Computed values

We ran GGA-PBE on 4H-ZnS (-4.5% biaxial strain in (0001), no Poisson relaxation) (remark: without LO-TO splitting) and found that its ω_max(Γ) is 363 1/cm. As measured, unstrained ZnS (F-43m) has a highest zone-centre phonon of 277.5 cm⁻¹ (16 K, Raman scattering).

When D022 TiAl3 [I4/mmm] (-2.4% uniaxial strain along [110], other dimensions held) is calculated with LDA (remark: without LO-TO splitting), the ω_max(Γ) is 395 1/cm.

We ran PET-OMAD-S (machine-learned potential) on VSi [#65] (remark: without LO-TO splitting) and found that its ω_max(Γ) is 419 1/cm.

We ran GGA-PBE on ordered Zr₀.₅Ti₀.₅O₂ [#119] ((001)-plane biaxial strain: -1%) (remark: without LO-TO splitting) and found that its ω_max(Γ) is 656 1/cm. Measurements on unstrained Zr0.5Ti0.5O2 (zirconium titanate, Zr/Ti disordered, Pbcn) find a highest zone-centre phonon of 790 cm⁻¹ (powder, Raman spectroscopy).

When wurtzite InN (-0.75% uniaxial deformation along [11̄00]) is calculated with GGA-PBEsol (remark: without LO-TO splitting), the ω_max(Γ) is 564 1/cm. In experiments on InN (F-43m), the highest zone-centre phonon is 457 cm⁻¹ (film, Raman scattering).

When YScInN₃ [#156] is calculated with PET-OMAD-S (machine-learned potential) (remark: without LO-TO splitting), the ω_max(Γ) is 599 1/cm.

When InGaAlSb3 [P3m1] is calculated with MACE-MPA-0 (machine-learned potential) (remark: without LO-TO splitting), the ω_max(Γ) is 285 1/cm.

We ran r²SCAN on CaPd2As2 [I4/mmm] (-4.5% biaxial strain in the (001) plane) (remark: without LO-TO splitting) and found that its ω_max(Γ) is 241 1/cm.

When PtCo₄Al₇ [#47] is calculated with SevenNet-l3i5 (machine-learned potential) (remark: without LO-TO splitting), the ω_max(Γ) is 420 1/cm.

We ran PBE+D3(BJ) on a nanosheet of MgCaCl₄ (remark: doubtful; without LO-TO splitting) and found that its ω_max(Γ) is 385 1/cm.

We ran PET-OMat-S (machine-learned potential) on a sheet of Pt3Te2 (-2% biaxial strain in its plane) (remark: without LO-TO splitting) and found that its ω_max(Γ) is 169 1/cm.

When MoP [#194] is calculated with r²SCAN (remark: without LO-TO splitting), the ω_max(Γ) is 458 1/cm. Experimentally, MoP (P-6m2) has a highest zone-centre phonon of 409 cm⁻¹ (single crystal, Raman at room temperature).

We ran EAM (force field) on L10 NiCu (-2.4% biaxial strain in (001), no Poisson relaxation) (remark: without LO-TO splitting) and found that its ω_max(Γ) is 302 1/cm.

When In₅Sb₄Bi [#119] is calculated with PET-OMAD-S (machine-learned potential) (remark: without LO-TO splitting), the ω_max(Γ) is 177 1/cm.

When Ta₂O₅ [#139] is calculated with GGA-PBEsol (remark: without LO-TO splitting), the ω_max(Γ) is 1044 1/cm.

We ran GGA-PBE on NaLaSbI [#123] (remark: without LO-TO splitting) and found that its ω_max(Γ) is 116 1/cm.